Computed values

HSEsol run on Ag1 Cl6 Cs2 Fe1(110) slab (Fm-3m), 14.3 Å thin film (remark: not the ground state) finished: calculated bandgap = 2.0 eV [measured: bulk Ag1 Cl6 Cs2 Fe1 (cubic double perovskite, Fm-3m): band gap = 1.6 eV (UV-Vis diffuse reflectance)]
N12 run on Sc3Ru2Ga (P4/mmm), (101) surface, 12.2 Å film finished: calculated bandgap = 0.0 eV